First-principles data

Q: What does r2SCAN give for SrAgO2 (space group P4/mmm)?
A: The theoretical E_g is 0.00 eV.

Task: estimate the HSE06 result for Ba2SrTaO6H (space group P1, #1).
Answer: theoretical E_g 5.58 eV

Task: estimate the r2SCAN result for LaOS (space group C2/m, #12).
Answer: theoretical E_g 0.00 eV
In the lab, LaOS (Cmce) shows an optical gap of 2.56 eV (the onset of absorption within the sulphur pairs, at an unstated temperature, by diffuse reflectance, on a powder).

Q: What does r²SCAN+rVV10 give for AlCdSiAs3 (space group C2221, #20)?
A: The theoretical E_g is 1.51 eV.

Q: What does HSE06 give for Tl2MgC2O6 (space group R-3m, #166)?
A: The theoretical E_g is 4.48 eV.

Q: What does PBEsol give for intermetallic WRePt (space group P-6m2, #187)?
A: The theoretical E_g is 0.00 eV.

Q: What does HSE06 give for AgIn5Te8 (space group P-42m)?
A: The theoretical E_g is 1.10 eV.
Measurements on it find a band gap of 1.11 eV (optical).

Q: What does HSE06 give for CsInBr2 (space group P4/mmm)?
A: The theoretical E_g is 1.96 eV.

Q: What does r²SCAN+rVV10 give for AgAlS2 (space group P-4m2)?
A: The theoretical E_g is 2.08 eV.
Experimentally, AgAlS2 (I-42d) has a band gap of 3.13 eV (single crystal, room-temperature gap).

Task: estimate the PBE result for intermetallic YCu4Zn (space group P-6m2, #187).
Answer: theoretical E_g 0.00 eV

Q: What does r²SCAN+D4 give for BiAlTe3 (space group P63mc)?
A: The theoretical E_g is 1.23 eV.

Q: What does HSE06 give for PbGeS2 (space group Pmc21, #26)?
A: The theoretical E_g is 1.52 eV.

Q: What does HSE06 give for the sodium gold telluride NaAuTe (space group Cmcm, #63)?
A: The theoretical E_g is 2.40 eV.

Task: estimate the HSE06 result for the sodium rhodium telluride NaRhTe2 (space group R-3m, #166).
Answer: theoretical E_g 0.67 eV

Q: What does r2SCAN give for the sodium lithium zinc sulfide NaLiZnS2 (space group P3m1, #156)?
A: The theoretical E_g is 2.47 eV.
Experiment gives NaLiZnS2 (alloy, P-3m1) a band gap of 3.41 eV (UV-Vis transmission).

Q: What does HSE06 give for In2HgSiTe4 (space group I-42m, #121)?
A: The theoretical E_g is 0.09 eV.

Task: estimate the HSE06 result for the rubidium potassium telluride RbKTe2 (space group Pmc21, #26).
Answer: theoretical E_g 1.55 eV

Task: estimate the HSE06 result for potassium hexafluoroantimonate (space group P42/mcm, #132).
Answer: theoretical E_g 7.74 eV

Task: estimate the GW (G₀W₀@r²SCAN) result for the strontium magnesium arsenide SrMg2As2 (space group P-3m1, #164) (start: r²SCAN).
Answer: theoretical E_g 2.41 eV

Task: estimate the DD-r²SCANH with spin-orbit coupling result for thallium selenite (space group P-3, #147).
Answer: theoretical E_g 3.64 eV

Q: What does optB86b-vdW give for Ca2BrF2 (space group I4/mmm, #139)?
A: The theoretical E_g is 0.00 eV.

Task: estimate the HSE06 result for BiSeBr (space group Pmn21).
Answer: theoretical E_g 1.92 eV
As measured, BiSeBr (Pnma) has an optical gap of 1.54 eV (light polarised E perpendicular to c).

Q: What does HSE06 give for molybdenum disulfide (space group C2/m, #12)?
A: The theoretical E_g is 0.00 eV.

Q: What does G0W0 with spin-orbit coupling give for LiGaCl4 (space group I-4)?
A: The theoretical E_g is 8.02 eV.